Calculated properties

[PET-OMat-S (machine-learned potential)] B3Al3N5P in P3m1 (remark: without LO-TO splitting): highest optical phonon frequency at Γ = 1143 cm-1
[PET-MAD-S 1.6 (machine-learned potential)] KLaZr2O6 in I-42m, tetragonal: atomic volume = 13.8 Å^3/atom
[PBE] NiAuCuAl in F-43m, cubic: ρ = 10.46 g/cm³, mean NN distance = 2.614 Å, lattice constant a = 6.036 Å, mean distance between the gold site and the 8 closest atoms = 2.614 Å
[MACE-MPA-0+D3(BJ) (machine-learned potential)] AlBN2 in P-6m2, at 4 GPa: atomic volume = 10.7 Å^3/atom
[PBEsol] IrRhCu6 in P-6m2, hexagonal: lattice constant a = 5.178 Å, cell length c = 4.191 Å, ρ = 11.54 g/cm³, mean NN distance = 2.565 Å, shortest Rh–X distance (X in the first shell) = 2.586 Å, maximum first-shell bond length around rhodium = 2.589 Å
[PET-MAD-S 1.6 (machine-learned potential)] CrP (chromium phosphide) in P63/mmc, hexagonal: atomic volume = 12.1 Å^3/atom; vs experiment: CrP (Pnma): volume 12.47 Å³/atom (diffraction)
[LDA+U] Ba2TiSnO6 in P4/mmm, tetragonal, +2.4% uniaxial strain along [001]: atomic volume = 13.1 Å^3/atom
[PBE] L1₁-ordered PtCu: atomic volume = 14.0 Å^3/atom
[PBEsol] FeGeSi in Ima2, orthorhombic, +1.8% shear strain between [001] and [100]: electronic density of states near the Fermi level (within about 0.2 eV) = 0.417 states/eV per atom, spin polarisation near the Fermi level = -23.44 %, largest local magnetic moment (spin contribution) = 1.258 Bohr magnetons
[PBE+D3(BJ)] Bi2Te3 (bismuth telluride) in Pnma, orthorhombic: atomic volume = 33.2 Å^3/atom; vs experiment: Bi2Te3 (R-3m): volume 33.87 Å³/atom (diffraction)
[LDA] YRu2RhSi2 in Cmmm, orthorhombic: calculated band gap = 0.00 eV
[PBE] ordered In0.5Al0.5As0.5Sb0.5 in Pmm2, orthorhombic: lattice constant a = 4.349 Å, length of lattice vector b = 4.399 Å, cell length c = 6.202 Å, ρ = 4.737 g/cm³, mean NN distance = 2.617 Å